CdHg₄Te₅ (space group I4̄) was studied in PET-OMAD-S (machine-learned potential), where its E_form equals -0.18 eV/atom.
iron platinum (space group R3̄m) was studied in DFT (LDA) (remark: doubtful: it includes the strain energy of another functional's geometry), where its E_form equals -0.02 eV/atom. Experiment gives FePt (P4/mmm) a formation enthalpy of -46 kJ/mol, or -0.2384 eV/atom (high-temperature direct synthesis calorimetry).
Within AM05, MoPd3Rh5 (space group Imm2) (remark: doubtful: it includes the strain energy of another functional's geometry) is found to have an E_form of -0.07 eV/atom.
Within PET-OMat-S (machine-learned potential), MoSTe (space group P6̄m2) (remark: doubtful: it includes the strain energy of another functional's geometry) is found to have an E_form of -0.51 eV/atom.
Within optB88-vdW, CsBaHgBi (space group F-43m) is found to have an E_form of -0.64 eV/atom.
Within RPA@r2SCAN, BeOsSi (space group I4mm) is found to have an E_form of -0.47 eV/atom.
Within DFT-HSE06, Co₃AgCu₂Au₂ (space group R3m) (remark: doubtful: it includes the strain energy of another functional's geometry) is found to have an E_form of 0.03 eV/atom.
AuGeSb (space group P2₁3) was studied in BEEF-vdW, where its E_form equals 0.05 eV/atom.
Within MS-B86bl, CsRbBa₂P₂ (space group P4̄m2) is found to have an E_form of -0.60 eV/atom.
NiFe (space group R-3m) was studied in SevenNet-l3i5 (machine-learned potential), where its E_form equals -0.04 eV/atom.
WCu₄ (space group R3̄m) was studied in PET-OMat-S (machine-learned potential), where its E_form equals 0.20 eV/atom.
Pt₂FeCo (space group Imm2) was studied in DFT-HSE06 (remark: doubtful: it includes the strain energy of another functional's geometry), where its E_form equals -0.35 eV/atom.